First-principles data

[DFT (r2SCAN)] cubic perovskite MnSrO₃, temperature: 300 (remark: without scattering by spins): r2SCAN Boltzmann-transport lattice thermal conductivity κ_l along the best-conducting direction at 300 K = 9.84 W/(m K), directionally averaged lattice thermal conductivity κ_l at 300 K for a monoisotopic composition (Peierls–Boltzmann equation, r2SCAN) = 9.86 W/(m K), aa component of the lattice thermal conductivity tensor at 300 K (BTE with r2SCAN force constants) = 9.84 W/(m K), κ_L along b at 300 K (r2SCAN, phonon BTE) = 9.84 W/(m K), κ_L,c(300 K) from DFT (r2SCAN) + phonon BTE = 9.84 W/(m K)
[DFT (r2SCAN)] FeMo₈Ta [P4mm, No. 99]: mass density = 10.75 g/cm³, cohesive energy = 5.75 eV per atom, electronic DOS g(E_F) = 0.593 per eV per atom
[DFT (r2SCAN)] full-Heusler MnFe₂Si, (331) face: surface energy σ = 2.50 J/m^2
[r2SCAN+rVV10] BPH6 [R3]: volume per atom = 9.4 A^3/atom
[r2SCAN+rVV10] Pr₁₆K₁₈Se₃S₃₂ [P2, No. 3]: mass density = 3.62 g/cm³, energy above the convex hull of competing phases = 4 meV/atom, electronic DOS g(E_F) = 0.00 per eV per atom
[DFT (r2SCAN)] ScW2B6 [R-3m]: G = 245 GPa, Young's modulus of elasticity = 569 GPa
[DFT (PBEsol)] Ga₄ZnNi [P4/mmm, No. 123]: calculated VBM–CBM gap = 0.00 eV
[AMSET without the carriers' screening of phonons (r2SCAN's bands fitted to HSE06's, with spin-orbit coupling)] Ga₂Te₅ [I4/m, No. 87], temperature: 600, bands: hse06, carriers: electrons, doping: 19: thermoelectric power from AMSET for 10¹⁹ electrons/cm³ at 600 K = -355 μV/K, n-type PF_max at 600 K calculated with AMSET = 31.3 μW/(cm K²), AMSET-calculated best-axis power factor (PF) at 600 K, maximized over electron concentration = 42.4 μW/(cm K²), n-type power factor anisotropy at 600 K (AMSET, best-axis peak over worst-axis value at the same doping) = 1.6, maximum figure of merit zT under electron doping at 600 K using an assumed lattice thermal conductivity = 1.07
[DFT (r2SCAN)] ordered Zr₀.₅Ti₀.₅ [Pmma, No. 51]: enthalpy of formation = 0.05 eV per atom
[r2SCAN+U] W₂V₂O₁₁ [R3̄m, No. 166]: G = 34 GPa, Young's modulus of elasticity = 83 GPa
[DFT (r2SCAN)] rhombohedral GaLaO₃ [R3̄c, No. 167]: calculated VBM–CBM gap = 4.44 eV; vs experiment: GaLaO3 (Pnma): band gap = 4.4 eV
[r2SCAN+D4 with independent particles and HSE06's gap, at long wavelengths] orthorhombic GeS: long-wavelength birefringence in the independent-particle approximation = 0.056, n(0) (IPA) = 3.16; vs experiment: refractive index = 3.267 (at 589 nm)
[a photodiode's simulation (drift-diffusion, with HSE06's gap and AMSET on r2SCAN's bands)] GaInLa₂O₆ [P2₁/c, No. 14], wavelength: 193, thickness: 2000, diameter: 50, bias: 3, gap: HSE06, bands: semilocal: bandwidth (BW) as a photodiode = 3.98 GHz, quantum efficiency η at λ = 193 nm = 100 %, efficiency-bandwidth product = 3.98 GHz, saturation photocurrent density = 611.6 A/cm²
[DFT (r2SCAN)] Pb₂Tl₂O₃ [P2₁/c, No. 14]: G = 13 GPa, Young's modulus of elasticity = 33 GPa
[r2SCAN+rVV10] Se₂S [C2, No. 5]: aa component of the lattice thermal conductivity tensor at 300 K (BTE with r2SCAN force constants) = 0.52 W/(m K), κ_L along b at 300 K (r2SCAN, phonon BTE) = 0.56 W/(m K), κ_L,c(300 K) from DFT (r2SCAN) + phonon BTE = 2.25 W/(m K), phonon mean free path at which the normalized cumulative κ_L reaches 0.5 (BTE with r2SCAN, T = 300 K) = 9.6 nm, directionally averaged lattice thermal conductivity κ_l at 300 K for a monoisotopic composition (Peierls–Boltzmann equation, r2SCAN) = 1.12 W/(m K), 4ph scattering rate Γ_4ph normalised by the total rate for heat-carrying modes at 300 K (BTE with r2SCAN force constants) = 11.4 %
[r2SCAN+rVV10] K₂Se₃ [Immm, No. 71]: net magnetic moment μ = 0.00 Bohr magnetons per atom
[DFT (r2SCAN)] CsCl-type FeTi: line resistivity at 8 nm linewidth and 300 K (square cross-section, r2SCAN) = 33.5 μΩ cm
[r2SCAN+rVV10] (NO2)NbF6 [Cmmm]: volume per atom = 13.0 A^3/atom
[DFT (r2SCAN)] SnSe [R3m, No. 160], carriers: holes, per-atom: 0.1: r2SCAN-calculated critical temperature for superconductivity at a hole doping level of 0.1 per atom = 4.3 K, superconducting T_c from an anisotropic r2SCAN calculation at a hole concentration of 0.1 per atom = 4.5 K, λ (r2SCAN, 0.1 holes/atom) = 0.81, logarithmic average frequency of the Eliashberg function α²F(ω) from r2SCAN with 0.1 doped holes per atom = 7.8 meV
[Boltzmann equation in r2SCAN] GaAlP2 [P-4m2], temperature: 300, grain: 20: r2SCAN BTE lattice thermal conductivity at 300 K, averaged over x, y and z = 52.27 W/(m K), minimum over directions of the lattice thermal conductivity κ_l at 300 K from r2SCAN Boltzmann transport = 42.55 W/(m K), max-to-min anisotropy ratio of the phonon thermal conductivity at 300 K from r²SCAN BTE calculations = 1.34, average phonon broadening relative to mode frequency at 300 K from the BTE with the r2SCAN functional = 0.44 %, coherence fraction κ_C/(κ_P + κ_C) at 300 K from r2SCAN BTE calculations = 0.12 %, isotropically averaged lattice contribution to the thermal conductivity for a crystallite size of 20 nm at 300 K (DFT, r2SCAN) = 7.5 W/(m K)
[B3LYP] Al₃AuPt₂Ti₃Li₂ [Imm2, No. 44]: volume per atom = 15.8 A^3/atom
[DFT (r2SCAN)] Au3Hg [P63/mmc], (10-13) surface: surface energy σ = 0.63 J/m^2
[DFT (r2SCAN)] Nb₆SnBaRb₆O₂₁ [R3, No. 146]: net magnetic moment μ = 0.00 Bohr magnetons per atom
[r2SCAN+U+rVV10] beta-V₂O₅: enthalpy of formation = -2.26 eV per atom; vs experiment: V2O5 (Pmmn): formation enthalpy = -373 kcal/mol, or -2.31 eV/atom (298 K)